Rb₂CaMgAs₂ (space group P4̄m2, no. 115), lattice fixed to that of Rb₂CaMgSb₂ by DFT-PBEsol -> computed E_gap 0.62 eV
TaNb₃Ni₂ (space group Fmm2, no. 42) by DFT-PBEsol -> bulk modulus K 215 GPa
RuIn3 (space group P42/mnm), +2.4% biaxial strain in the (110) plane, other dimensions held by hybrid DFT (HSE06) -> computed E_gap 0.58 eV
CsCl₂ (space group C2/m, no. 12) by DFT (r2SCAN) -> ε(0) 9.2
AlN (space group F-43m), +1.5% biaxial strain in the (001) plane by DFT-PBEsol (remark: without LO-TO splitting) -> maximum zone-center phonon frequency (no LO-TO splitting) 644 cm⁻¹ [experiment: AlN (F-43m): highest zone-centre phonon = 646 cm⁻¹ (film, infrared spectroscopic ellipsometry)]
NdTaSbO (space group P4/nmm, no. 129) by DFT-PBEsol -> cell volume per atom 19.5 Å³/atom
Sr₂Bi₂O₇ (space group Imma, no. 74) by M06-SX -> computed E_gap 2.25 eV
Cs₂MgPbS₄ (space group I4̄2m, no. 121) by PET-OMAD-S (machine-learned potential) (remark: without LO-TO splitting) -> maximum zone-center phonon frequency (no LO-TO splitting) 321 cm⁻¹
SrNb2O6 (space group C2/m) by HSEsol -> computed E_gap 5.14 eV [experiment: SrNb2O6 (P21/c): band gap = 4.18 eV (powder, UV-vis diffuse reflectance absorption edge)]
Zr₂RhHg (space group P4/mmm, no. 123) by hybrid DFT (HSE06) (remark: doubtful: it relaxed to a cell whose proportions differ from the given one's by over 8%) -> single-crystal elastic constant C44 -63.19 GPa
PdNiGeSi (space group Pmn2₁, no. 31) by DFT (r2SCAN) -> cell volume per atom 14.1 Å³/atom
Sr3GaO (space group Pm-3m) by DFT-PBEsol (remark: without LO-TO splitting) -> maximum zone-center phonon frequency (no LO-TO splitting) 241 cm⁻¹
Al₂NP (space group P3m1, no. 156) by vdW-DF2 -> cell volume per atom 15.9 Å³/atom
CGe₂Si₅ (space group I4̄2m, no. 121), [110]–[001] shear strain: +2.25% by DFT-PBEsol -> strain energy E_s 2.435 meV/atom, tangential stress 1.962 GPa
BeCd₂Te₃ (space group Cmc2₁, no. 36) by B1WC -> computed E_gap 2.25 eV
SbSeCl (space group C2/m) by HSE06+D3 -> computed E_gap 1.53 eV
GeSi7 (space group Cm), -0.8% biaxial strain in the (001) plane by DFT (r2SCAN) (remark: without LO-TO splitting) -> maximum zone-center phonon frequency (no LO-TO splitting) 517 cm⁻¹
Y₃ZrO (space group Pm3̄m, no. 221) by DFT (r2SCAN) -> electronic DOS in a window of about ±0.2 eV centered on the Fermi energy 1.192 states/eV per atom, free-carrier plasma energy averaged over all directions 3.406 eV, direction-averaged ρλ 14.28 10⁻¹⁶ Ω m²
GaBNP (space group Pmc2₁, no. 26) by RPA@r2SCAN -> formation enthalpy -0.38 eV atom⁻¹
MgMoN2 (space group P63/mmc), -1% uniaxial strain along [0001] by hybrid DFT (HSE06) -> computed E_gap 1.11 eV
Zn₂SO (space group Pm, no. 6) by MACE-MPA-0 (machine-learned potential) -> bulk modulus K 86 GPa
InAl₂NSb₂ (space group Cm, no. 8) by DFT (r2SCAN) -> electronic DOS in a window of about ±0.2 eV centered on the Fermi energy 0.224 states/eV per atom
beryllium oxide (space group I4/m, no. 87) by PET-MAD-S 1.6+D3(BJ) (machine-learned potential) -> cell volume per atom 7.9 Å³/atom [experiment: BeO (P63mc): volume = 6.90 Å³/atom (diffraction)]
SrPb₂S₃ (space group P3̄m1, no. 164) by AM05 -> harmonic mean of the directional hole effective masses 0.269 mₑ
Ba3CaTe4 (space group P4/mmm) by DFT-PBEsol -> minimum optical phonon frequency ω_min at the Γ point (imaginary modes negative) 29.14 cm⁻¹, average high-frequency dielectric constant 6.436, orientationally averaged refractive index in the long-wavelength limit 2.537
RbO2Cl (space group Cmcm) by DFT-PBEsol -> formation enthalpy -0.77 eV atom⁻¹
HfTiPdCu (space group P4mm) by PET-OMat-S (machine-learned potential) -> single-crystal elastic constant C44 81.25 GPa, Poisson's ratio from the Hill-averaged bulk and shear moduli 0.301, polycrystalline longitudinal sound velocity 4.615 km/s, polycrystalline shear wave velocity 2.463 km/s, θ_D from the mean sound velocity 322.9 K
NiLa₃O (space group Pm3̄m, no. 221) by DFT (r2SCAN) -> minimum optical phonon frequency ω_min at the Γ point (imaginary modes negative) -61.50 cm⁻¹
stannite-type copper cadmium tin sulfide, -1.2% [001] uniaxial strain by PET-OMAD-S (machine-learned potential) -> minimum optical phonon frequency ω_min at the Γ point (imaginary modes negative) 59.63 cm⁻¹
W₂Pt (space group I4/mcm, no. 140) by revTPSS (remark: doubtful: it includes the strain energy of another functional's geometry) -> formation enthalpy 0.16 eV atom⁻¹
AlSc₂In (space group Cmcm, no. 63), lattice fixed to that of MgSc₂In by HSEsol -> computed E_gap 0.00 eV
fluorite-type AuIn₂, +0.75% [110] uniaxial strain by DFT-PBEsol -> minimum optical phonon frequency ω_min at the Γ point (imaginary modes negative) 114.8 cm⁻¹